rhombohedral RbK2LaBr6 in R3, rhombohedral
functional: DFT (r2SCAN)
formation energy: -2.22 eV atom⁻¹

orthorhombic MnPd5 in Cmmm, orthorhombic
functional: WC
electronic density of states near the Fermi level (within about 0.2 eV): 1.156 states/eV per atom
spin polarization near the Fermi level: 9.10 %
max. atomic spin moment m_s: 3.934 μ_B

tetragonal Ti2ZnPb in P4/mmm, tetragonal
functional: DFT (LDA)
theoretical bandgap energy: 0.00 eV

rhombohedral NaVCl6 in R-3, rhombohedral
functional: DFT (PBEsol)
incompressibility: 6 GPa

rhombohedral ZnSiN2 in R3m, rhombohedral, at a pressure of 6 GPa
functional: hybrid DFT (HSE06)
theoretical minimum direct band gap: 2.187 eV

orthorhombic Ta2NiSi2 in Immm, orthorhombic
functional: hybrid DFT (HSE06)
lowest ω_opt(Γ) (< 0 if imaginary): 84.60 cm-1

hexagonal ReAlB4 in P6/mmm, hexagonal
functional: DFT (PBEsol)
C33: 480.6 GPa
C44: 40.30 GPa
Poisson's ratio ν_H in the Hill approximation: 0.315

ilmenite NiTiO3 in R-3, rhombohedral, -1% strain applied along the [0001] axis
functional: hybrid DFT (HSE06)
remark: not the ground state; without LO-TO splitting
maximum zone-center phonon frequency (no LO-TO splitting): 725 cm-1
experiment: unstrained NiTiO3 (R-3): highest zone-centre phonon = 705 cm⁻¹ (powder, Raman spectroscopy)

rhombohedral CrAlH6 in R-3, rhombohedral
functional: HSE12s
lowest ω_opt(Γ) (< 0 if imaginary): 298.4 cm-1

ZrHf3Al2C2 in P3m1, on the lattice of ZrNb3Al2C2
functional: HISS
electronic density of states near the Fermi level (within about 0.2 eV): 0.256 states/eV per atom

AgGaGeSe4 in I-4
functional: DFT (PBEsol)
average electron effective mass: 0.13 mₑ

quartz-type GeO2, shear strain of +2.25% between the [1-100] and [11-20] directions
functional: DFT (r2SCAN)
lowest ω_opt(Γ) (< 0 if imaginary): 119.4 cm-1
average high-frequency dielectric constant: 2.950
long-wavelength refractive index n_∞ averaged over polarisation directions: 1.718
experiment: unstrained GeO2 (P42/mnm): electronic permittivity = 4.4 (along c); unstrained GeO2 (crystalline, 4-coordinated Ge, P3121): refractive index = 1.708 (at 589 nm, mean over crystal directions if anisotropic)

CdHg3SeTe3 in Amm2
functional: r²SCAN+SOC
mean atomic volume: 33.6 A^3/atom

RbCdYBrCl5 in P1
functional: PET-MAD-S 1.6 (machine-learned potential)
incompressibility: 14 GPa

Al3Rh3Ni2PdZn3 in Imm2
functional: DFT (PBEsol)
average nearest-neighbor distance around Ni (CN = 8): 2.530 angstrom

HfSe2 in R-3m, at 4 GPa
functional: HSE06+D3
theoretical minimum direct band gap: 2.066 eV
experiment: HfSe2 (1T, P-3m1) at ambient pressure: smallest direct gap = 2.02 eV (reflectivity)

trigonal RbPbIrH6 in P3m1, trigonal
functional: PET-OMAD-S (machine-learned potential)
lowest ω_opt(Γ) (< 0 if imaginary): 95.86 cm-1

AlB2-type YB2 in P6/mmm
functional: WC
electronic density of states near the Fermi level (within about 0.2 eV): 0.328 states/eV per atom
⟨v_F⟩: 5.996 10⁵ m/s

KCaScF6 in P-6
functional: DFT (r2SCAN)
lowest ω_opt(Γ) (< 0 if imaginary): 81.81 cm-1
average high-frequency dielectric constant: 2.460
long-wavelength refractive index n_∞ averaged over polarisation directions: 1.569
birefringence n_∥ − n_⊥ relative to the optic axis: 0.034

tetragonal CuAl2AsSe2 in I-4m2, tetragonal
functional: DFT (r2SCAN)
lowest ω_opt(Γ) (< 0 if imaginary): 55.57 cm-1
κ_L perpendicular to c at 300 K: 10.55 W/(m·K)

monoclinic RuO4 in C2/c, monoclinic, at a pressure of 3 GPa
functional: DD-PBE0
theoretical bandgap energy: 4.78 eV

NaNbS2 in P-6m2
functional: SCAN
remark: doubtful: it includes the strain energy of another functional's geometry
formation energy: -1.44 eV atom⁻¹

rhombohedral BaIrNiAu in R3m, rhombohedral
functional: hybrid DFT (HSE06)
formation energy: -0.11 eV atom⁻¹

monoclinic K2ZnPbO4 in P2/m, monoclinic
functional: HISS+SOC
mean atomic volume: 13.9 A^3/atom

orthorhombic VMoIrCu in Pmmm, orthorhombic
functional: DFT (r2SCAN)
electron-phonon resistivity at 300 K: 17.0 μΩ-cm

tetragonal MgCu2Ga in P4/mmm, tetragonal
functional: hybrid DFT (HSE06)
mean atomic volume: 14.4 A^3/atom

monoclinic Zn2Si2PAs3 in C2, monoclinic, ε_biax = +1% in the (001) plane
functional: DFT (PBEsol)
remark: without LO-TO splitting
maximum zone-center phonon frequency (no LO-TO splitting): 441 cm-1

CuO in F-43m
functional: DFT (PBEsol)
C44: 32.46 GPa
Poisson's ratio ν_H in the Hill approximation: 0.449
experiment: CuO (C2/c): Poisson's ratio = 0.31 (polycrystal, measured elastic data extrapolated to full density)

tetragonal TiNbWAl in P4mm, tetragonal
functional: DFT (r2SCAN)
electron-phonon resistivity at 300 K: 56.1 μΩ-cm

cubic MgScCu2 in Fm-3m, cubic, ε_biax = +2% in the (111) plane
functional: hybrid DFT (HSE06)
mean atomic volume: 16.9 A^3/atom

MgCu2SiTe4 in I-42m
functional: hybrid DFT (HSE06)
theoretical bandgap energy: 1.53 eV

BeZnS2 in P-4m2
functional: DFT (PBEsol)
theoretical minimum direct band gap: 3.053 eV